C16H6Cl2N4 in P21/c; rVV10; computed band gap 1.4 eV
IrRu8 in I4/mmm; SevenNet-l3i5 (machine-learned potential); lowest optical phonon at the zone centre (negative if imaginary) 66.13 cm⁻¹
chalcopyrite silver aluminium diselenide, -1% biaxial strain in the (001) plane; AM05; volume 24 Å³/atom; vs measured: unstrained AgAlSe2 (I-42d): volume = 23.83 Å³/atom (diffraction)
niobium telluride (NbTe₃) in P2₁/m; rev-vdW-DF2; formation energy -0.3 eV/atom
GaB2NSb2 in P3m1; r²SCAN; lattice constant a 3.573 Å; lattice constant c 8.809 Å; density 5.950 g/cm³; mean distance to the nearest neighbour 1.989 Å
CuPtF6 in P-1; SevenNet-0 (machine-learned potential) (remark: doubtful); volume 13 Å³/atom; vs measured: volume = 12.28 Å³/atom (diffraction)
CoPd in R-3m, at 9 GPa; r²SCAN; net magnetic moment 1.1 μB/atom; vs measured: CoPd (Fm-3m) at ambient pressure: saturation moment per atom = 1.16 μB (extrapolated to 0 K and infinite field, magnetic induction)
Mn₂IrCo₂PtAl₂ in P-4m2; HSE; volume 13 Å³/atom
ruthenium cadmium phosphide (Ru₆Cd₅P) in Immm, on the lattice of Ru6In5P; r²SCAN; computed band gap 0.0 eV
selenium monosulfide in P1, at 6 GPa; HSE06+D3; volume 21 Å³/atom
InAl₅P₂As₄ in P3m1, -1.5% biaxial strain in the (0001) plane; r²SCAN+D3(BJ); mean electron effective mass 0.33 m_e
orthorhombic MnAl₆, -2.25% uniaxial strain along [001], other dimensions held; HSE; computed band gap 0.0 eV; vs measured: unstrained MnAl6 (Cmcm): band gap = 0 eV (metallic, no gap)
InGa₆As₆Sb in R3m, at 2 GPa; GGA-PBEsol; volume 24 Å³/atom
Zn3CdSn4As6Sb2 in P1; HSE; computed smallest direct gap 0.389 eV
CdZn₃SSe₃ in Cm; r²SCAN; formation energy -0.8 eV/atom
In2ScBN4 in R3m; PET-OMAD-S (machine-learned potential); lowest optical phonon at the zone centre (negative if imaginary) -175.7 cm⁻¹
lithium barium silver arsenide (LiBa₂AgAs₂) in P-6m2; N12; elastic constant C13 24.29 GPa; elastic constant C33 56.45 GPa; elastic constant C44 28.87 GPa; Poisson's ratio (Hill average) 0.217; longitudinal speed of sound in a polycrystal 3.804 km/s; transverse speed of sound in a polycrystal 2.286 km/s
indium gallium aluminum antimonide (In₃GaAl₂Sb₆) in Cm, Cm order with 50% unlike pairs; GGA-PBEsol; energy relative to the Pm order 0.134 meV/atom
scandium aluminum nitride (Sc₃AlN₄) in C2/m; GGA-PBEsol; energy relative to the P2/m order -8.443 meV/atom
Sc6ZnS2 in P-6; r²SCAN; density of states within about 0.4 eV of the Fermi level 0.902 states/eV per atom; energy relative to the P-62m order with 0% unlike pairs -74.20 meV/atom
CoAg₂CuIn₂ intermetallic in P3m1; PET-OMat-S (machine-learned potential); formation energy 0.1 eV/atom
ZrRuOsAl intermetallic in F-43m; GGA-PBEsol; elastic constant C44 93.99 GPa; Poisson's ratio (Hill average) 0.318; longitudinal speed of sound in a polycrystal 5.539 km/s; transverse speed of sound in a polycrystal 2.860 km/s; elastic Debye temperature 384.6 K
K₄NaLiB₂P₄ in Cm, at 1 GPa; r²SCAN; mean electron effective mass 0.94 m_e
beta-acetonitrile (ethanenitrile), at 2 GPa; G0W0+BSE; binding energy of the lowest direct exciton 3.180 eV; energy of the lowest bright exciton 7.042 eV; refractive index at 589 nm with excitons 1.612